DFT results

Task: estimate the DFT (PBEsol) result for orthorhombic-I ZrO2 (Pbca) (+0.8% biaxial strain in the (001) plane).
Answer: average volume per atom 11.3 Å^3/atom
When unstrained ZrO2 (P21/c) is measured, the volume is 11.88 Å³/atom (diffraction).

Task: estimate the PET-OMat-S (machine-learned potential) result for H3 K1 Pt1 (P63/mmc) (remark: without LO-TO splitting).
Answer: highest-frequency Γ mode without LO–TO splitting 1510 1/cm

Q: What does r2SCAN+rVV10 give for Co1 Fe2 Ni1 Pt2 (P4mm)?
A: The N(E) within ~0.2 eV of EF is 0.831 states/eV per atom, the degree of spin polarisation around EF is -66.41 % and the largest atomic spin magnetic moment is 3.244 Bohr magnetons.

Task: estimate the BEEF-vdW result for Co3 Fe7 Ni3 Pd1 (P4mm) (+1.8% shear strain between [001] and [100]).
Answer: N(E) within ~0.4 eV of EF 0.909 states/eV per atom, degree of spin polarisation around EF -59.30 % and largest atomic spin magnetic moment 2.759 Bohr magnetons

Q: What does DFT (PBEsol) give for Co3 W1 (R-3m)?
A: The average volume per atom is 11.2 Å^3/atom.
Experimentally, Co3 W1 (P63/mmc) has a volume of 11.69 Å³/atom (diffraction).

Task: estimate the PET-OMat-S (machine-learned potential) result for Nb3WAl2C2 (P3m1).
Answer: bulk modulus B0 172 GPa

Task: estimate the hybrid DFT (HSE06) result for BeCd3S2Se2 (R3m).
Answer: computed Eg 1.93 eV

Task: estimate the DFT (r2SCAN) result for ordered Sb1.5P1.5AsAl (R3m).
Answer: enthalpy of formation -0.07 eV/atom

Task: estimate the RPA@r2SCAN result for Ba2 Pt1 (R-3m) (remark: doubtful: it includes the strain energy of another functional's geometry).
Answer: enthalpy of formation -0.63 eV/atom

Task: estimate the MS2 result for double perovskite Ba2MnWO6 (remark: not the ground state).
Answer: average volume per atom 13.7 Å^3/atom

Task: estimate the DFT (PBEsol) result for Ba4 Ni1 O8 Sb1 (Cmmm).
Answer: enthalpy of formation -2.25 eV/atom

Task: estimate the hybrid DFT (HSE06) result for Ge1 O4 Sr2 (P21/c).
Answer: computed Eg 5.50 eV

Q: What does DFT (r2SCAN) give for Mo2 V1 (I4/mmm)?
A: The N(E) within ~0.2 eV of EF is 0.486 states/eV per atom and the Fermi-surface average of vF is 6.881 10⁵ m/s.

Q: What does hybrid DFT (HSE06) give for C1 O2 (Fm-3m) (remark: doubtful: it includes the strain energy of another functional's geometry)?
A: The structural energy difference relative to the R-3c form is 4282 meV per atom.

Q: What does SevenNet-l3i5 (machine-learned potential) give for Ga1 Mg1 N3 Si1 (Cc) (+1% biaxial strain in the (001) plane)?
A: The strain energy is 2.548 meV per atom and the direction-averaged in-plane stress σip (positive for tension) is 3.602 GPa.

Q: What does PET-MAD-S 1.6+D3(BJ) (machine-learned potential) give for Bi1 F1 Te1 (P63mc)?
A: The enthalpy of formation is -1.23 eV/atom.

Q: What does vdW-DF2 give for SnPb2STe2 (Imm2) (remark: doubtful: it includes the strain energy of another functional's geometry)?
A: The enthalpy of formation is -0.41 eV/atom.

Q: What does PET-OMat-S (machine-learned potential) give for Au7Al (Fm-3m)?
A: The lowest zone-centre optic mode frequency (negative when imaginary) is -26.38 1/cm.

Q: What does DFT (LDA) give for L10 NiFe (P4/mmm)?
A: The lowest zone-centre optic mode frequency (negative when imaginary) is 213.6 1/cm.

Q: What does DFT (LDA) give for B2 F2 O3 Sr1 (P31m)?
A: The c13 is 43.26 GPa, the c33 is 143.0 GPa, the c44 is 56.52 GPa, the Voigt-Reuss-Hill Poisson ratio ν_VRH is 0.217, the longitudinal sound speed in the polycrystalline material is 7.033 km/s and the shear sound speed (polycrystalline) is 4.230 km/s.

Q: What does DFT (r2SCAN) give for Cl3 Mo1 (Pm-3m) (remark: doubtful: two programs disagree under PBEsol)?
A: The R at 589 nm is 14.42 %, the n(589 nm) is 0.485, the extinction coefficient κ (λ = 589 nm) is 0.249 and the extinction coefficient κ (λ = 193 nm) is 1.406.

Q: What does TPSS give for Fe2 Ge1 P1 Y1 (I4mm) (-2.4% uniaxial strain along [110])?
A: The N(E) within ~0.2 eV of EF is 0.600 states/eV per atom.

Q: What does PBEsol+DMFT give for Cu1 O2 Sr1 (Cmcm) (at 5 GPa)?
A: The largest long-lived d-shell local moment in the paramagnetic state is 0.791 Bohr magnetons and the largest instantaneous d-shell magnetic moment is 0.920 Bohr magnetons.

Q: What does hybrid DFT (HSE06) give for CdPb4Se3Te2 (Cm) (on the lattice of CdHg4Se3Te2)?
A: The computed Eg^dir is 1.382 eV.